Calculated properties

BaAl2O4 (C2) by HISS => calculated band gap 6.45 eV; vs experiment: BaAl2O4 (P63): band gap = 5.8 eV (approximate)
I6In2KLa (R3) by PET-OMAD-S+D3(BJ) (machine-learned potential) (remark: doubtful: it relaxed to a cell whose proportions differ from the given one's by over 8%) => elastic constant C11 16.66 GPa, elastic constant C12 22.99 GPa, elastic constant C13 13.36 GPa, elastic constant C33 12.93 GPa, elastic constant C44 1.60 GPa
Cd3MgSeTe3 (R3m) by vdW-DF2 => formation energy -0.65 eV/atom
BaCuScSe3 (P21/m) by DFT-PBEsol => elastic Debye temperature 267.8 K
Au4V (I4/m) by AM05 (remark: not the ground state) => density of states within about 0.2 eV of the Fermi level 0.996 states/eV per atom, spin polarisation near the Fermi level 71.57 %, largest spin moment on one atom 1.763 μB; vs experiment: ordered moment = 1 μB (for V, pulsed-field magnetization)
C2LaSbY (I4mm) by DFT-HSE06 (remark: doubtful) => density of states within about 0.2 eV of the Fermi level 0.345 states/eV per atom
BiSe3Sr (C2/m) by DFT-r2SCAN => mean electron effective mass 0.23 m_e
Ac2AlInTe4 (Pm) by PET-OMat-S (machine-learned potential) => formation energy -1.06 eV/atom
BaFNiP (P4/nmm) by DFT-PBEsol => calculated band gap 0.00 eV
Cs2K2SSe (R3m) by RS-DDH => calculated band gap 3.81 eV
Hg5Se4Te (R3m), uniaxial [0001] strain of +2.4%, laterally clamped by DFT (LDA) => energy relative to the unstrained cell 4.380 meV/atom, uniaxial stress, positive in tension 1.972 GPa
AgLa5 (P4/mmm), +2% biaxial strain parallel to (110) by r2SCAN+rVV10 => volume 33.1 Å³/atom